First-principles data

With GW (G0W0@r2SCAN), we obtain for Ca$_{2}$Hf$_{3}$O$_{8}$ [C2/m] a calculated minimum direct band gap of 6.79 eV, a quasiparticle renormalization factor Z at the VBM of 0.78, a quasi-particle pole strength at the conduction band bottom of 0.83, a bandgap calculated with spin–orbit coupling (SOC) of 6.64 eV and a calculated lowest direct bandgap including spin-orbit interaction of 6.79 eV.
Calculations on Co$_{2}$PdTa$_{4}$S$_{12}$ [C2/m] with HSE06 yield a calculated minimum direct band gap of 0.25 eV, a bandgap calculated with spin–orbit coupling (SOC) of 0.25 eV and a calculated lowest direct bandgap including spin-orbit interaction of 0.25 eV.
With HSE06, we obtain for LaCuSe$_{2}$ [P2/m] a calculated minimum direct band gap of 2.03 eV and a bandgap calculated with spin–orbit coupling (SOC) of 1.79 eV.
Calculations on Ba$_{3}$NiSb$_{2}$O$_{9}$ [P$\bar{3}$m1] with HSE06 yield a calculated minimum direct band gap of 2.15 eV and a bandgap calculated with spin–orbit coupling (SOC) of 2.08 eV.
Calculations on Cs$_{2}$Rh$_{3}$S$_{4}$ [Fmmm] with HSE06 yield a calculated minimum direct band gap of 1.64 eV.
With HSE06, we obtain for AcH(CN$_{2}$) [Cmcm] a calculated minimum direct band gap of 4.62 eV, a bandgap calculated with spin–orbit coupling (SOC) of 4.49 eV and a calculated lowest direct bandgap including spin-orbit interaction of 4.55 eV.
With HSE06, we obtain for Mg2GeO4 [Fddd] a calculated minimum direct band gap of 5.02 eV and a bandgap calculated with spin–orbit coupling (SOC) of 4.99 eV. Measurements on Mg2GeO4 (spinel, Fd-3m) find an optical gap of 5.1 eV (film, spectroscopic ellipsometry).
With GW (G0W0@r2SCAN), we obtain for CaZnF4 [I41/a] a calculated minimum direct band gap of 9.90 eV, a quasiparticle renormalization factor Z at the VBM of 0.81, a quasi-particle pole strength at the conduction band bottom of 0.88, a bandgap calculated with spin–orbit coupling (SOC) of 9.90 eV and a calculated lowest direct bandgap including spin-orbit interaction of 9.90 eV.
With HSE06, we obtain for iodargyrite (AgI) a calculated minimum direct band gap of 2.53 eV, a bandgap calculated with spin–orbit coupling (SOC) of 2.25 eV and a calculated lowest direct bandgap including spin-orbit interaction of 2.25 eV. When it is measured, the band gap is 2.8 eV (wurtzite, 300 K) and the band gap is 2.8 eV.
With HSE06, we obtain for Cu3Fe4CmO12 [Im-3] a calculated minimum direct band gap of 2.08 eV and a bandgap calculated with spin–orbit coupling (SOC) of 1.82 eV.
With HSE06, we obtain for CeRuS$_{3}$ [Pnma] a calculated minimum direct band gap of 1.14 eV and a bandgap calculated with spin–orbit coupling (SOC) of 0.97 eV.
Calculations on Ca$_{3}$MnO$_{4}$ [Pmmm] with HSE06 yield a calculated minimum direct band gap of 4.43 eV.
Calculations on C$_{9}$H$_{18}$N$_{2}$O$_{4}$ [P2$_{1}$] with HSE06 yield a calculated minimum direct band gap of 6.38 eV and a bandgap calculated with spin–orbit coupling (SOC) of 6.18 eV.
With r2SCAN+U, we obtain for MnNpCl$_{5}$ [C2/c] a calculated minimum direct band gap of 2.72 eV and a bandgap calculated with spin–orbit coupling (SOC) of 2.57 eV.
Calculations on Ba$_{6}$P$_{3}$N [R$\bar{3}$] with r2SCAN+rVV10 yield a calculated minimum direct band gap of 0.97 eV.
With HSE06, we obtain for Fr$_{2}$NaPmCl$_{6}$ [Fm$\bar{3}$m] (remark: 4f levels left out) a calculated minimum direct band gap of 6.36 eV, a bandgap calculated with spin–orbit coupling (SOC) of 6.29 eV and a calculated lowest direct bandgap including spin-orbit interaction of 6.29 eV.